First-principles data

Ni2AgSi (P4/mmm, #123)
functional: rev-vdW-DF2
remark: doubtful: it includes the strain energy of another functional's geometry
energy of formation: -0.26 eV/atom

MoIr3Al2 (P4/mmm, #123), (110) surface plane, 12.2 Å film
functional: r2SCAN
density of states within about 0.2 eV of the Fermi level: 0.485 states/eV per atom

Ta4Ru5Zn (P4/mmm), (110) surface, 8.9 Å film
functional: vdW-DF3-opt1
theoretical band gap: 0.00 eV

ZrN (P-62m, #189)
functional: LDA
density of states within about 0.4 eV of the Fermi level: 0.583 states/eV per atom

NbCoB2 (Pnma, #62), (010) surface plane, 7.9 Å film
functional: HISS
density of states within about 0.2 eV of the Fermi level: 0.268 states/eV per atom

As2SSe2 (R-3m), sheet, 1 layer
functional: r2SCAN+D3(BJ)
electron affinity: 4.40 eV

Cr4GeC2As (P-6m2)
functional: HSE06
net moment: 1.18 μB/atom

Ba2MnAs2O8 (P-1, #2), neutral vacant O site (site 2 of 4), 26-atom cell
functional: TASK
net spin moment of the cell: 10 μB
largest spin moment on one atom: 4.617 μB

TiTe (P-6m2, #187)
functional: r2SCAN+rVV10+SOC
volume: 21.0 Å³/atom
measured: TiTe (P63/mmc): volume 20.34 Å³/atom (diffraction)

Al8C3N4 (R-3m, #166), Ag substitutional on Al (next to 3 C), 1 in 24
functional: HSE06
substitution energy: 6.19 eV

Pd7SnGe2 (I4/mmm, #139), (100) surface plane, 8.0 Å film
functional: HISS
remark: doubtful: it includes the strain energy of another functional's geometry
surface energy: 1.23 J/m2

Ga2TeS (Cm, #8)
functional: r2SCAN+D3(BJ)
lattice constant a: 16.60 Å
lattice constant b: 3.863 Å
lattice constant c: 10.49 Å

RhZn2Ga (P63/mmc), (0001) surface, 7.9 Å film
functional: HSE12s
theoretical band gap: 0.00 eV

CeHg3 (P63/mmc)
functional: SCAN+rVV10
remark: doubtful: it includes the strain energy of another functional's geometry
energy of formation: -0.48 eV/atom

BiTeO4 (C2, #5), Ge substitutional on Bi (site 3 of 3), 1 in 4
functional: HSE03
theoretical gap between filled and empty levels: 0.985 eV
net spin moment of the cell: 1 μB
largest spin moment on one atom: 0.258 μB

Zr3Ga3Al (C2/m, #12), (100) surface plane, 9.7 Å film
functional: HSE06
density of states within about 0.2 eV of the Fermi level: 0.339 states/eV per atom